Within HSE06, BeHg4S4Te [R3m, #160] is found to have a lowest zone-centre optic mode frequency (negative when imaginary) of 13.49 1/cm.
Experimentally, CaTe (Fm-3m) has a volume of 31.93 Å³/atom (diffraction). CaTe [P6_3/mmc, #194] was studied in HSE06, where its average volume per atom equals 32.8 Å3/atom.
Within PET-OMAD-S (machine-learned potential), YPd2Al [P63/mmc] is found to have a lowest zone-centre optic mode frequency (negative when imaginary) of 78.04 1/cm.
Ti2WPd [Immm] was studied in HSE06, where its calculated band-gap energy equals 0.00 eV.
Within r2SCAN+SOC, BaPt3B2 [P6/mmm, #191] is found to have a formation energy per atom of -0.40 eV/atom.
Mg8Cu2AlZn [P422, #89] (-1% [001] uniaxial strain) was studied in LDA, where its calculated band-gap energy equals 0.00 eV.
Within mBJ, In3PAs2 [Imm2, #44] is found to have a m_e* of 0.06 mₑ.
BeZn3SeTe3 [Pmm2, #25] was studied in r²SCAN, where its ρ_calc equals 5.433 g/cm^3, its ⟨d_NN⟩ equals 2.479 Å, its a-axis length equals 4.155 Å, its lattice parameter b equals 8.373 Å, its c equals 5.860 Å and its average Be-site bond length (4 nearest neighbors) equals 2.418 Å.
Within mBEEF, Cd2Si2PSbAs2 [C2, #5] (+2% [010] uniaxial strain) is found to have an E(ε) − E(0) of 2.006 meV/atom and a longitudinal stress in uniaxial tension (+) or compression (−) of 1.395 GPa.
Within SevenNet-0 (machine-learned potential), Ta4CO [C2/m, #12] (constrained to the Ta4CN lattice) (remark: without LO-TO splitting) is found to have a highest-frequency Γ mode without LO–TO splitting of 639 1/cm.
Bi4As2Se3O [Cm] was studied in PBEsol, where its formation energy per atom equals -0.32 eV/atom.
Within LDA, ordered Mo0.25W0.75Te2 [P-6m2, #187] is found to have a calculated band-gap energy of 0.96 eV.
Within PBEsol, Ti2TaNbRu4 [P4/mmm, #123] is found to have a lowest zone-centre optic mode frequency (negative when imaginary) of 112.6 1/cm, a phonon-limited basal-plane resistivity at 300 K of 50.40 uOhm cm, a 300 K lattice-scattering resistivity along c of 49.64 uOhm cm, a λ_ep of 1.086 and a 300 K electron mean free path of 3.038 nm.
Within r²SCAN, ordered BeS0.5Se0.5 [P-4m2, #115] (+1% (100) biaxial strain) is found to have a lowest zone-centre optic mode frequency (negative when imaginary) of 192.5 1/cm, an average lattice thermal conductivity at 300 K of 71.49 W/m·K, a lattice contribution to the thermal conductivity normal to the c axis at 300 K of 77.87 W/m·K, a c-axis lattice thermal conductivity at 300 K of 58.74 W/m·K and a directionally averaged lattice thermal conductivity at 300 K without isotope scattering of 86.70 W/m·K.
Ti2NbSi2 [P4/mbm, #127] (+1.5% [110] uniaxial strain) was studied in HSE12s+SOC, where its D(E) averaged from about 0.2 eV below to about 0.2 eV above E_F equals 0.355 states/eV per atom, its E(ε) − E(0) equals 3.043 meV/atom and its longitudinal stress in uniaxial tension (+) or compression (−) equals 4.375 GPa.
InGaBP3 [Imm2] was studied in r²SCAN, where its ρ_calc equals 4.258 g/cm^3, its ⟨d_NN⟩ equals 2.244 Å, its a-axis length equals 3.684 Å, its lattice parameter b equals 3.685 Å, its c equals 16.56 Å and its average distance from the P site to the atoms in its nearest-neighbour shell equals 2.274 Å.